As measured, unstrained CoPt3 (Pm-3m) has an ordered moment of 1.64 μB (for Co, polarized neutron diffraction). CoPt3 (space group Pm-3m) (+3% biaxial strain in the (001) plane, other dimensions held) was studied in r2SCAN+SOC (remark: doubtful: the run may have ended in a false, metastable or unconverged electronic or spin state), where its density of states N(E) averaged over approximately EF ± 0.2 eV equals 1.190 states/eV per atom, its largest atomic spin magnetic moment equals 2.313 μB and its largest orbital moment magnitude on any atom equals 0.086 μB.